DFT results

Task: estimate the GGA-PBEsol result for Ti2CuGe in P4/mmm (+1% biaxial strain in the (001) plane, other dimensions held) (remark: without LO-TO splitting).
Answer: highest Γ-point phonon frequency 317 cm^-1

Task: estimate the GGA-PBEsol result for chalcopyrite CuInTe$_2$ (under biaxial strain of -1.5% in the (110) plane, other dimensions fixed) (remark: without LO-TO splitting).
Answer: highest Γ-point phonon frequency 194 cm^-1

Q: What does r²SCAN give for TlScF$_6$ in R$\bar{3}$ ([0001] axis strained uniaxially by +3.6%) (remark: without LO-TO splitting)?
A: The highest Γ-point phonon frequency is 573 cm^-1.

Task: estimate the SevenNet-l3i5 (machine-learned potential) result for LiAgCu in P3m1 (remark: without LO-TO splitting).
Answer: highest Γ-point phonon frequency 414 cm^-1

Task: estimate the rVV10 result for ordered In$_{0.5}$Ga$_{0.5}$Se in P3m1 (under an applied pressure of 0.5 GPa) (remark: without LO-TO splitting).
Answer: highest Γ-point phonon frequency 252 cm^-1

Q: What does r²SCAN give for ThCdNAs in R$\bar{3}$m ([11$\bar{2}$0] axis strained uniaxially by -1.5%) (remark: without LO-TO splitting)?
A: The highest Γ-point phonon frequency is 532 cm^-1.

Task: estimate the GGA-PBEsol result for ScInY2N4 in Cm (remark: without LO-TO splitting).
Answer: highest Γ-point phonon frequency 586 cm^-1

Task: estimate the GGA-PBEsol result for h-MgO (under an applied pressure of 2 GPa) (remark: without LO-TO splitting).
Answer: highest Γ-point phonon frequency 548 cm^-1
As measured, MgO (rocksalt, Fm-3m) at ambient pressure has a highest zone-centre phonon of 396 cm⁻¹ (single crystal, 300 K, infrared spectroscopic ellipsometry).

Q: What does PET-OMAD-S (machine-learned potential) give for Ga2AlP2N in I-4m2 (remark: without LO-TO splitting)?
A: The highest Γ-point phonon frequency is 508 cm^-1.

Task: estimate the r²SCAN result for ZrPb$_2$CGe$_2$ in I$\bar{4}$m2 (remark: without LO-TO splitting).
Answer: highest Γ-point phonon frequency 514 cm^-1

Q: What does r2SCAN+D3(BJ) give for InTe in P-6m2 (remark: without LO-TO splitting)?
A: The highest Γ-point phonon frequency is 206 cm^-1.

Task: estimate the r²SCAN result for ordered Zr$_{0.5}$Ti$_{0.5}$NiGe$_2$ in P4mm (under an applied pressure of 15 GPa) (remark: without LO-TO splitting).
Answer: highest Γ-point phonon frequency 315 cm^-1

Q: What does r²SCAN give for Na$_2$CaCd$_2$Te$_4$ in C2/m (remark: without LO-TO splitting)?
A: The highest Γ-point phonon frequency is 201 cm^-1.

Task: estimate the GGA-PBEsol result for Cd3MgS2Te2 in R3m (remark: without LO-TO splitting).
Answer: highest Γ-point phonon frequency 359 cm^-1

Task: estimate the GGA-PBEsol result for ordered PbGe$_{0.5}$Si$_{3.5}$ in R3m (remark: without LO-TO splitting).
Answer: highest Γ-point phonon frequency 461 cm^-1

Task: estimate the GGA-PBEsol result for CuHg2InSe4 in I-4 (+1% biaxial strain in the (001) plane) (remark: without LO-TO splitting).
Answer: highest Γ-point phonon frequency 206 cm^-1

Task: estimate the HSE result for SrAlN in P4/nmm (remark: without LO-TO splitting).
Answer: highest Γ-point phonon frequency 822 cm^-1

Task: estimate the r²SCAN result for Ca$_3$La$_2$ in R$\bar{3}$m (under an applied pressure of 8 GPa) (remark: without LO-TO splitting).
Answer: highest Γ-point phonon frequency 208 cm^-1

Task: estimate the PET-OMAD-S (machine-learned potential) result for half-Heusler LuNiSb (remark: without LO-TO splitting).
Answer: highest Γ-point phonon frequency 184 cm^-1

Task: estimate the HSE result for CaAu$_2$P in Cm (remark: without LO-TO splitting).
Answer: highest Γ-point phonon frequency 344 cm^-1

Q: What does GGA-PBEsol give for Nb6AlBi in Pm-3 (remark: without LO-TO splitting)?
A: The highest Γ-point phonon frequency is 272 cm^-1.

Q: What does r²SCAN give for Ag$_2$Pb$_2$S$_3$ in C2/m (fixed Na$_2$Pb$_2$S$_3$ cell) (remark: without LO-TO splitting)?
A: The highest Γ-point phonon frequency is 237 cm^-1.

Task: estimate the r²SCAN result for Ge5C in P21 (+4.5% uniaxial strain along [010]) (remark: without LO-TO splitting).
Answer: highest Γ-point phonon frequency 553 cm^-1

Q: What does GGA-PBEsol give for Li$_2$TiF$_6$ in Fm$\bar{3}$m (remark: without LO-TO splitting)?
A: The highest Γ-point phonon frequency is 635 cm^-1.